GdScO3 [P3m1] by r2SCAN+rVV10 => computed band gap 3.92 eV
orthorhombic GeS [Pnma], +2.4% biaxial strain in the (100) plane by rev-vdW-DF2 => energy relative to the unstrained cell 6.674 meV/atom, mean in-plane stress, positive in tension 2.103 GPa
GeSi2N4 [P21/m], (001) plane strained biaxially by +1.6%, remaining dimensions unchanged by GFN1-xTB (tight binding) => energy relative to the unstrained cell 7.192 meV/atom, mean in-plane stress, positive in tension 5.916 GPa
CdZnCl4, sheet by HSE06@PBE => computed band gap 5.34 eV
Ga5PAs4 [R3m], biaxial ε_∥ = +0.5%, (0001) plane by r²SCAN => lattice constant a 3.996 Å, lattice constant c 48.58 Å, density 5.036 g/cm³, mean distance to the nearest neighbour 2.429 Å, shortest distance from Ga to its first shell of neighbours 2.364 Å, longest distance from Ga to its first shell of neighbours 2.455 Å
Ni6BSi2 [P-62m], +0.8% biaxial strain in the (10-10) plane by DFT-LDA => density of states within about 0.2 eV of the Fermi level 0.433 states/eV per atom, energy relative to the unstrained cell 1.253 meV/atom, mean in-plane stress, positive in tension 2.468 GPa
Hg4Cr2As3I3 [Pm], biaxial ε_∥ = -1.5%, (100) plane by GGA-PBEsol => lattice constant a 7.741 Å, lattice constant b 4.450 Å, lattice constant c 10.36 Å, density 7.037 g/cm³, mean distance to the nearest neighbour 2.568 Å, shortest distance from Hg to its first shell of neighbours 2.511 Å
thiospinel FeIn2S4, +3.6% strain applied along the [001] axis by r²SCAN => density of states within about 0.4 eV of the Fermi level 0.251 states/eV per atom, spin polarisation near the Fermi level -99.82 %, largest spin moment on one atom 3.264 μB
Ta3SbO10 [Pmm2] by GGA-PBEsol => computed smallest direct gap 1.981 eV
InAgTe2 [P-421m] by GGA-PBE => volume 29.9 Å³ per atom [lab value: InAgTe2 (I-42d): volume = 33.02 Å³/atom (diffraction)]
WAl [P4/mmm] by GGA-PBE => density of states within about 0.2 eV of the Fermi level 0.568 states/eV per atom, mean Fermi velocity 7.450 10⁵ m/s
Hf3Zr2C4N [Cm], biaxial ε_∥ = -3%, (100) plane by GGA-PBEsol => density of states within about 0.2 eV of the Fermi level 0.166 states/eV per atom, mean in-plane stress, positive in tension -19.03 GPa
wurtzite InN [P63mc], +1.5% biaxial strain in the (0001) plane by GFN1-xTB (tight binding) (remark: without LO-TO splitting) => highest zone-center phonon frequency 422 cm⁻¹ [lab value: InN (F-43m): highest zone-centre phonon = 457 cm⁻¹ (film, Raman scattering)]
AlN [P63/mmc] by PBE+D3 => shear modulus (Hill average) 184.3 GPa, Young's modulus (Hill average) 443.1 GPa, energy relative to the wurtzite structure 304.5 meV/atom [lab value: AlN (P63mc): shear modulus = 127 GPa (ceramic), Young's modulus = 340 GPa]
Ba2H3NO6 [P-62m] by DFT-LDA (remark: doubtful: it includes the strain energy of another functional's geometry) => formation energy -1.83 eV per atom
SnZr2GeO8 [Pmm2] by GGA-PBEsol => computed smallest direct gap 0.957 eV
CsKPdF6 [F-43m] by GGA-PBEsol => formation energy -2.10 eV per atom
Ca2ZnGe3H2 [Pm] by PET-OMat-S (machine-learned potential) => formation energy -0.36 eV per atom
TbAg2Ga [Fm-3m], -2.4% strain applied along the [001] axis by GGA-PBEsol => net magnetic moment 1.49 μB per atom
Pb3Se2Te [Immm] by PET-OMAD-S (machine-learned potential) => formation energy -0.47 eV per atom
HfZr3Se8 [P-4m2] by r²SCAN => hole mass (harmonic mean over directions) 0.318 m_e
MoRuN2 [P63/mmc] by PET-OMat-S (machine-learned potential) => shear modulus (Hill average) 114.2 GPa, Young's modulus (Hill average) 302.3 GPa, elastic constant C11 469.2 GPa, elastic constant C12 216.2 GPa, elastic constant C13 157.6 GPa, elastic constant C33 562.1 GPa
CuTiO2 [R-3m], biaxial ε_∥ = +4.5%, (0001) plane by GGA-PBEsol => volume 11.6 Å³ per atom
WSeTe, sheet, -1.2% biaxial strain in its plane by HSE06@PBE => computed band gap 1.77 eV
MgZn3O4 [P3m1], biaxial ε_∥ = +0.5%, (11-20) plane by MACE-MPA-0 (machine-learned potential) => volume 12.4 Å³ per atom
Fe3Sn [P63/mmc] by optB86b-vdW (remark: doubtful: it includes the strain energy of another functional's geometry) => formation energy 0.02 eV per atom
Mg4HfSiO8 [F-43m] by PBE0 => computed band gap 6.83 eV
cadmoselite (CdSe), +3% strain applied along the [0001] axis by GGA-PBE => energy relative to the unstrained cell 4.825 meV/atom, uniaxial stress, positive in tension 1.739 GPa
CaH12O6I2 [P321] by DFT-LDA (remark: doubtful: it includes the strain energy of another functional's geometry) => formation energy -1.45 eV per atom
MgHfSi [P63/mmc] by GGA-PBEsol => density 7.372 g/cm³, mean distance to the nearest neighbour 2.703 Å, lattice constant a 4.440 Å, lattice constant c 6.093 Å, mean distance from the Mg site to its 3 nearest neighbours 2.563 Å
sillimanite (Al2SiO5) [Pnma], +2% strain applied along the [001] axis by GGA-PBEsol (remark: doubtful) => hole mass (harmonic mean over directions) 2.453 m_e
SrLi4CTe [R3m], at 9 gigapascals by GGA-PBE (remark: without LO-TO splitting) => highest zone-center phonon frequency 562 cm⁻¹